PBEsol predicts that B4P3Sb (I-42m, tetragonal) (remark: doubtful: it relaxed to a cell whose proportions differ from the given one's by over 8%) has a calculated bandgap of 0.9 eV. HSE06 predicts that Ba3Ag2Sn2 (C2/m, monoclinic) has a calculated bandgap of 0.0 eV. PBEsol gives the (0001) face of Sr2PtSn6 (P-3m1, trigonal) (12.0-Å-thick slab) a calculated bandgap of 0.0 eV. HISS+SOC gives the (11-20) face of silver gallium ditelluride (R3m, rhombohedral) (11.1-Å-thick slab) a calculated bandgap of 1.0 eV. In experiments on bulk AgGaTe2 (I-42d), the band gap is 1.32 eV.